According to r²SCAN+rVV10, rock-salt EuTe (Fm-3m) has a density of 6.74 g/cm³ and a cohesive energy of 4.42 eV/atom. Measurements on EuTe (Fm-3m) find a density of 6.48 g/cm³.
At the DFT (r2SCAN) level, Ba2Mo5O6N3 (P-4m2, no. 115) shows a largest atomic moment of 0.77 μB, a magnetisation of 0.00 T, a size of the spin polarisation at Fermi level of 0.0 % and a lead of parallel spins over the best other order of -23 meV per magnetic atom.
At the DFT (r2SCAN) level, the barium lanthanum rhodium silicide BaLaRh4Si4 (Cmmm, no. 65) shows a magnetic moment of 0.00 μB per atom.
At the DFT (r2SCAN) level, wolframite-type MnReO4 shows a largest atomic moment of 3.99 μB, a magnetisation of 0.70 T and a size of the spin polarisation at Fermi level of 100 %.
At the DFT (r2SCAN) level, Sr2(CN2)Br2 (C2/m, no. 12) shows a magnetic moment of 0.00 μB per atom.
At the r²SCAN+U level, the cobalt titanium oxide Co3TiO5 (C2/m, no. 12) shows a volume of 10.6 Å³ per atom.
At the r²SCAN+U+rVV10 level, MnNbCl6 (P312) shows a volume of 24.9 Å³ per atom.
According to DFT (r2SCAN), K4V2O7 (C2/m) has a formation energy of -2.38 eV per atom.
At the DFT (r2SCAN) level, T′-La2PdO4 shows a density of 7.16 g/cm³, an energy above competing phases of 43 meV/atom, a cohesive energy of 6.15 eV/atom and a states at Fermi level of 0.39 per eV per atom. As measured, it has a density of 7.177 g/cm³ (powder, X-ray).
At the DFT (r2SCAN) level, Pb2PtI6 (P21/c) shows a magnetic moment of 0.00 μB per atom.
At the DFT (PBE) level, Sr5Gd2Se4S4 (Cmmm, no. 65) shows a magnetic moment of 0.00 μB per atom.
According to DFT (r2SCAN), Rb4Li2Pr4Bi5 (P-3m1) (remark: 4f moments left out) has a largest atomic moment of 0.02 μB, a magnetisation of 0.01 T, a size of the spin polarisation at Fermi level of 17 % and a lead of parallel spins over the best other order of 7 meV per magnetic atom.
According to DFT (r2SCAN), the zirconium titanium nitride ZrTi4N4 (I4/m, no. 87) has a shear modulus of 139 GPa and a Young's modulus of 351 GPa.
At the DFT (PBE) level, spinel Co2FeS4 shows a volume of 14.8 Å³ per atom.
According to DFT (PBE), the potassium uranium oxide KUO3 (Pm-3m, no. 221) has a volume of 16.2 Å³ per atom.
According to DFT (PBE), the cerium lead phosphide Ce3PbP (Pm-3m, no. 221) has a volume of 31.2 Å³ per atom.
According to DFT (PBE), CaZnSn (P63mc) has a volume of 24.1 Å³ per atom. Measurements on it find a volume of 23.86 Å³/atom (diffraction).
According to DFT (r2SCAN), the lithium ruthenium zinc phosphide Li3Ru6Zn2P6 (I4mm, no. 107) has a volume of 14.7 Å³ per atom.
According to DFT (r2SCAN), palladium(II) fluoride (Pbcn, no. 60) has a formation energy of -1.40 eV per atom. When PdF2 (phase not stated) is measured, the formation enthalpy is -112 kcal/mol (298 K).
At the DFT (r2SCAN) level, the copper nickel oxide Cu3Ni2O5 (P1, no. 1) shows a volume of 9.5 Å³ per atom.
At the G₀W₀@HSE06 level, the sodium cobalt hydride Na2CoH5 (P4/mmm, no. 123) (start: HSE06) shows a least direct gap by G0W0 from HSE06 of 3.89 eV and an excess of the least direct gap over the band gap by G0W0 from HSE06 of 0.13 eV.
According to r²SCAN+U+rVV10, the rubidium manganese bromide Rb3MnBr5 (I4/mcm, no. 140) has a formation energy of -1.76 eV per atom.
At the r²SCAN+rVV10 level, the copper indium gallium selenide Cu2InGaSe4 (I-4, no. 82) shows a magnetic moment of 0.00 μB per atom.
According to an optimally tuned hybrid (PBE-based, with a spin-orbit correction), Pb2InSbO6 (R3, no. 146) has a calculated excess of the least direct gap over the band gap, by the optimally tuned hybrid of 0.86 eV.